Simulation summary

Formula & Symmetry & System & Method & Remark & Result & measured \\
\hline
beta-lutetium pyrosilicate & - & - & SevenNet-0 (machine-learned potential) & - & ΔHf -3.32 eV per atom & - \\
ZrNiO₃ & No. 148 & (101̄0) biaxial strain, ε = +1% & r2SCAN & - & atomic volume 11.5 Å3/atom & - \\
DyCuP2 & I-4m2 & - & r2SCAN & - & ΔHf -0.95 eV per atom & - \\
NiFeMn₂ & No. 25 & - & SG4 & - & bulk elastic modulus 295 GPa & - \\
GeSi9 & R3m & - & r2SCAN & - & ΔHf 0.00 eV per atom & - \\
ordered Sn₀.₁₂₅Si₀.₈₇₅C & No. 216 & - & mBJ & - & electron effective mass m* 0.36 m0 & - \\
wurtzite cadmium sulfide & - & - & PET-MAD-S 1.6 (machine-learned potential) & - & atomic volume 25.4 Å3/atom & volume 25.12 Å³/atom (diffraction) \\
As₂S₂Se & No. 166 & - & rev-vdW-DF2 & - & ΔHf -0.17 eV per atom & - \\
Cu₂TlKCl₄ & No. 23 & - & LDA & - & atomic volume 23.3 Å3/atom & - \\
Ti2NbAl3 & Cmmm & - & PBEsol & - & lowest zone-centre optic mode frequency (negative when imaginary) 216.2 cm⁻¹ & - \\
Lu₂YK₃Te₆ & No. 12 & - & r2SCAN & - & atomic volume 34.9 Å3/atom & - \\
CuPt₂Ge & No. 65 & - & r2SCAN & - & lowest zone-centre optic mode frequency (negative when imaginary) -68.53 cm⁻¹ & - \\
ZrIr2In & Fm-3m & - & LDA & - & calculated band gap 0.00 eV & - \\
RbK2TlBr4 & P2/m & - & HSE06 & - & calculated direct gap Eg,dir 4.722 eV; polycrystalline shear modulus in the Voigt-Reuss-Hill approximation 7.21 GPa; Young's modulus E in the Hill approximation 18.53 GPa; ν (Hill average) 0.284; speed of sound (longitudinal, polycrystalline) 2.549 km s⁻¹; transverse elastic wave velocity in the polycrystal 1.399 km s⁻¹ & - \\
Cu₄SnMg & No. 216 & - & MS-B86bl & - & electronic DOS in a window of about ±0.2 eV centered on the Fermi energy 0.145 states/eV per atom & - \\
Ru₂SrO₆ & No. 162 & under +1.5% shear between [11̄00] and [0001] & r2SCAN & - & average nearest-neighbour interatomic distance 1.993 Å; smallest first-neighbour distance of strontium 2.513 Å; longest Sr–X distance (X = first-shell neighbor) 2.559 Å & - \\
ordered Cs₁.₅K₀.₅AgP & No. 6 & - & HSE06 & - & ΔHf -0.33 eV per atom & - \\
NaGeSb & P63mc & +2% biaxial strain in the (0001) plane, other dimensions held & evGW0@r2SCAN & - & calculated band gap 0.37 eV & - \\
Pt3RhCu2Al6 & I4mm & - & r2SCAN & - & atomic volume 13.8 Å3/atom & - \\
Mg4ZnSe2Te3 & R3m & - & PBEsol & without LO-TO splitting & top zone-centre optical mode 315 cm⁻¹ & - \\
Sn₂Pb₃S₄Se & No. 160 & - & LDA & - & ΔHf -0.54 eV per atom & - \\
α-titanium & - & under +3% shear between [112̄0] and [11̄00] & PBEsol & - & electronic DOS in a window of about ±0.2 eV centered on the Fermi energy 1.157 states/eV per atom; average band velocity magnitude at EF 2.667 10⁵ m/s; E_strain 2.833 meV per atom; shear stress 1.456 GPa & - \\
ordered Ga₀.₄Al₀.₆P₀.₈As₀.₂ & No. 44 & (010) biaxial strain, ε = +2.4% & HSE06 & - & calculated direct gap Eg,dir 2.118 eV & - \\
Nb3AlC & Pm-3m & - & HSEsol & - & electronic DOS in a window of about ±0.2 eV centered on the Fermi energy 0.925 states/eV per atom & - \\
calcium metatantalate & No. 123 & - & mBEEF & - & ΔHf -3.20 eV per atom & - \\
PdRb₂F₅ & No. 123 & pressure: 2.5 GPa & HSE06 & - & lowest zone-centre optic mode frequency (negative when imaginary) 64.54 cm⁻¹ & - \\
θ-tantalum nitride & No. 187 & (101̄0) biaxial strain, ε = +1.5% & LDA (VWN) & - & calculated band gap 0.00 eV & unstrained TaN (ε, hexagonal B35): band gap 0 eV (a metal, no gap) \\
ordered Mg₀.₂Zn₀.₈Se₀.₆Te₀.₄ & No. 160 & (0001) biaxial strain, ε = -1% & RS-DDH+SOC & - & calculated direct gap Eg,dir 1.302 eV & - \\
ZnAuTi & No. 99 & - & r2SCAN & - & direction-averaged resistivity scaling figure of merit (ρ0λ) 11.17 10⁻¹⁶ Ω m²; product of resistivity and electron mean free path in the ab plane 9.613 10⁻¹⁶ Ω m²; ρ0 × λ (∥ c) 16.52 10⁻¹⁶ Ω m² & - \\
PtSn₂S₄Se₂ & No. 156 & - & PET-OMat-S+D3(BJ) (machine-learned potential) & - & ΔHf -0.46 eV per atom & - \\
PbSrBa₂Se₄ & No. 10 & - & r2SCAN & - & ΔHf -1.95 eV per atom & - \\
RuLaNAs & No. 129 & - & PET-OMat-S (machine-learned potential) & - & ΔHf -0.86 eV per atom & - \\